DFT results

compound & space group & case & theory & result & lab value \\
\hline
SrAl2HfO6 & P4/mmm & - & r²SCAN & theoretical density 6.959 g/cm³; nearest-neighbor distance averaged over all atoms 1.971 Å; a-axis length 3.674 Å; c-axis lattice parameter 7.353 Å; average nearest-neighbor distance at the 12-coordinate Sr site 2.719 Å & - \\
BaPd2Bi2 & P4/mmm & - & GGA-PBEsol & theoretical density 9.575 g/cm³; nearest-neighbor distance averaged over all atoms 2.942 Å; a-axis length 4.575 Å; c-axis lattice parameter 6.364 Å; average nearest-neighbor distance at the 6-coordinate Bi site 2.910 Å & - \\
HfTiZr$_2$Se$_8$ & C222 & - & GGA-PBE & theoretical density 5.498 g/cm³; nearest-neighbor distance averaged over all atoms 2.609 Å; a-axis length 7.476 Å; unit-cell parameter b 11.25 Å; c-axis lattice parameter 7.477 Å; average nearest-neighbor distance at the 3-coordinate Se site 2.645 Å & - \\
CdSnF$_4$ & R-3m & - & rev-vdW-DF2 & theoretical density 5.720 g/cm³; nearest-neighbor distance averaged over all atoms 2.371 Å; a-axis length 4.003 Å; c-axis lattice parameter 19.27 Å; average nearest-neighbor distance at the 3-coordinate F site 2.422 Å & - \\
hexagonal DyH$_3$O$_3$ & - & - & GGA-PBE & theoretical density 5.649 g/cm³; nearest-neighbor distance averaged over all atoms 1.182 Å; a-axis length 6.385 Å; c-axis lattice parameter 3.555 Å; average nearest-neighbor distance at the 15-coordinate Dy site 2.583 Å & density = 5.86 g/cm³, a = 6.26, c = 3.56 Å (hexagonal) \\
SiPbN$_2$F$_2$ & Cmmm & - & PBE+D3(BJ) & theoretical density 6.847 g/cm³; nearest-neighbor distance averaged over all atoms 1.907 Å; c-axis lattice parameter 3.008 Å & - \\
beta-SnF2 & P212121 & - & GGA-PBEsol & theoretical density 4.965 g/cm³; nearest-neighbor distance averaged over all atoms 2.131 Å; a-axis length 5.053 Å; unit-cell parameter b 5.076 Å; c-axis lattice parameter 8.174 Å; shortest interatomic distance involving Sn 2.131 Å & a = 4.989, b = 5.139, c = 8.478 Å (diffraction, on the paper's own axes); SnF2 (monoclinic, C2/c): density = 4.8749 g/cm³ (single crystal, 293 K, buoyancy) \\
Zn$_5$Ga$_3$ & R-3m & - & GGA-PBEsol & theoretical density 7.188 g/cm³; nearest-neighbor distance averaged over all atoms 2.675 Å; a-axis length 5.882 Å; c-axis lattice parameter 12.40 Å; average nearest-neighbor distance at the 12-coordinate Zn site 2.808 Å & - \\
SbSBr & Pnma & - & r2SCAN+D3(BJ) & theoretical density 4.828 g/cm³; nearest-neighbor distance averaged over all atoms 2.633 Å; a-axis length 8.330 Å; unit-cell parameter b 3.943 Å; c-axis lattice parameter 9.791 Å; average nearest-neighbor distance at the 2-coordinate Br site 2.925 Å & density = 4.94 g/cm³ (298 K, X-ray), a = 8.26, b = 3.97, c = 9.79 Å (diffraction, on the paper's own axes) \\
Hf3Si3N8 & P-6 & - & GGA-PBEsol & theoretical density 6.491 g/cm³; nearest-neighbor distance averaged over all atoms 1.826 Å; a-axis length 8.297 Å; c-axis lattice parameter 3.140 Å; average nearest-neighbor distance at the 4-coordinate Hf site 2.013 Å & - \\
Ta$_3$NbC$_4$ & Cmmm & - & r²SCAN & theoretical density 12.70 g/cm³; nearest-neighbor distance averaged over all atoms 2.228 Å; a-axis length 6.325 Å; unit-cell parameter b 8.931 Å; c-axis lattice parameter 3.165 Å; average nearest-neighbor distance at the 6-coordinate Nb site 2.248 Å & - \\
PbHfO3 & I4/m & - & GGA-PBEsol & theoretical density 8.688 g/cm³; nearest-neighbor distance averaged over all atoms 2.013 Å; a-axis length 12.98 Å; c-axis lattice parameter 3.934 Å; shortest interatomic distance involving Pb 2.228 Å & - \\
Sc2Te3 & R-3m & - & PBE+D3(BJ) & theoretical density 5.525 g/cm³; nearest-neighbor distance averaged over all atoms 2.859 Å; a-axis length 4.060 Å; c-axis lattice parameter 29.85 Å; average nearest-neighbor distance at the 6-coordinate Sc site 2.914 Å & Sc2Te3 (phase not stated): density = 5.29 g/cm³ \\
SnZn$_4$S$_3$Se$_2$ & R3m & - & GGA-PBEsol & theoretical density 4.649 g/cm³; nearest-neighbor distance averaged over all atoms 2.397 Å; a-axis length 3.898 Å; c-axis lattice parameter 51.66 Å; average nearest-neighbor distance at the 4-coordinate Sn site 2.804 Å & - \\
V$_2$O$_5$ & P2/m & at 5 GPa & GGA-PBE & theoretical density 3.409 g/cm³; nearest-neighbor distance averaged over all atoms 1.699 Å; shortest interatomic distance involving V 1.636 Å & V2O5 (rhombic, Pmmn) at ambient pressure: density = 3.357 g/cm³ (291 K) \\
hcp Sc & P63/mmc & - & GGA-PBE & theoretical density 3.029 g/cm³; nearest-neighbor distance averaged over all atoms 3.215 Å; a-axis length 3.321 Å; c-axis lattice parameter 5.162 Å; average nearest-neighbor distance at the 12-coordinate Sc site 3.268 Å & density = 2.989 g/cm³ (hexagonal), a = 3.31, c = 5.26 Å (hcp, 298 K) \\